Task: estimate the PBE result for LaAgZn (space group P-6m2) (+2% uniaxial strain along [11-20], other dimensions held).
Answer: average DOS within approximately ±0.2 eV of the Fermi level 0.770 states/eV per atom, E(ε) − E(0) 2.480 meV atom⁻¹ and applied uniaxial stress (σ > 0 for tension) 1.926 GPa

Task: estimate the GW (G0W0@PBE) result for sphalerite-type CdSe.
Answer: calculated band gap 1.3 eV
Measurements on it find a band gap of 1.7 eV (sphalerite, 300 K, direct).

Q: What does MACE-MPA-0 (machine-learned potential) give for AlGa3N2AsP (space group Cm)?
A: The formation energy per atom is -0.4 eV per atom.

Task: estimate the r2SCAN result for In4Al2P3As3 (space group Cm).
Answer: mh* (harmonic average over directions) 0.193 m₀

Task: estimate the PBE result for β-Ge3N4 (space group P63/m) (+1.5% uniaxial strain along [1-100]) (remark: doubtful).
Answer: mh* (harmonic average over directions) 5.715 m₀

Task: estimate the PBE result for C1 Fe3 Hg1 (space group Pm-3m).
Answer: volume per atom 12 Å^3/atom

Q: What does PET-OMat-S (machine-learned potential) give for Bi4 Cr1 Mo1 (space group C2) (ε_[001] = +1%, uniaxial)?
A: The E(ε) − E(0) is 0.552 meV atom⁻¹ and the applied uniaxial stress (σ > 0 for tension) is 0.703 GPa.

Task: estimate the PBEsol result for a 2D slab of Hf1 Ta1 Te4 (+1% in-plane biaxial strain).
Answer: work function φ 4.5 eV

Task: estimate the LDA result for C2 Mo1 Zr1 (space group P4/mmm) (remark: doubtful: it includes the strain energy of another functional's geometry).
Answer: formation energy per atom -0.4 eV per atom

Task: estimate the PBEsol result for Cd1 O4 Zn3 (space group P3m1).
Answer: volumetric mass density 6.051 g/cm³, mean nearest-neighbour distance 1.985 Å, a 3.293 Å, lattice constant c 10.89 Å and mean bond length between the Cd site and its 4 nearest neighbours 2.159 Å

Q: What does PBE give for Cd1 Se4 Zn3 (space group Pmm2) (+1.2% equibiaxial strain in (100))?
A: The mh* (harmonic average over directions) is 0.198 m₀, the E(ε) − E(0) is 1.953 meV atom⁻¹ and the average in-plane normal stress (+ tensile, − compressive) is 1.197 GPa.

Q: What does rev-vdW-DF2 give for Mo1 Se4 Te4 W3 (space group Pm) (+2.4% uniaxial deformation along [100], cell otherwise fixed)?
A: The mean nearest-neighbour distance is 2.615 Å, the minimum first-shell coordination distance d_min of Se is 2.556 Å and the maximum distance from Se to its first-shell neighbors is 2.572 Å.

Task: estimate the r2SCAN result for PbGeSeTe (space group P4/mmm).
Answer: volume per atom 29 Å^3/atom

Task: estimate the r2SCAN+rVV10 result for PbS (space group Cmcm).
Answer: calculated band gap 1.4 eV
In the lab, PbS (phase not stated) shows a band gap of 0.41 eV (bulk crystal).

Task: estimate the PBE+D3 result for Bi2 Te3 (space group R-3m).
Answer: volume per atom 34 Å^3/atom
In the lab, it shows a volume of 33.87 Å³/atom (diffraction).

Task: estimate the MACE-MPA-0 (machine-learned potential) result for La4 Mg1 O1 S6 (space group P63mc) (ε_[0001] = +3%, uniaxial).
Answer: volume per atom 23 Å^3/atom